{"formula": "Zr7NbPd16Ga8", "sg": "Fm-3m", "xc": "r2SCAN", "net magnetization [Bohr magnetons per atom]": 0.0}
{"formula": "Hf4Zr6Ga3Sb3", "sg": "P-62m", "xc": "r2SCAN", "net magnetization [Bohr magnetons per atom]": 0.0}
{"formula": "FeIr4 (121) surface", "sg": "I4/m", "case": "slab: large", "xc": "r2SCAN", "C adsorption energy (r2SCAN) [eV]": 1.41, "O adsorption energy (r2SCAN) [eV]": 0.29, "carbon adsorption energy minus oxygen adsorption energy with the r2SCAN meta-GGA functional [eV]": 1.117}
{"formula": "hafnium(IV) silicate (HfSiO4)", "sg": "I41/amd", "xc": "r2SCAN+rVV10", "average volume per atom [Å³/atom]": 11, "experiment": "volume = 10.73 Å³/atom (diffraction)"}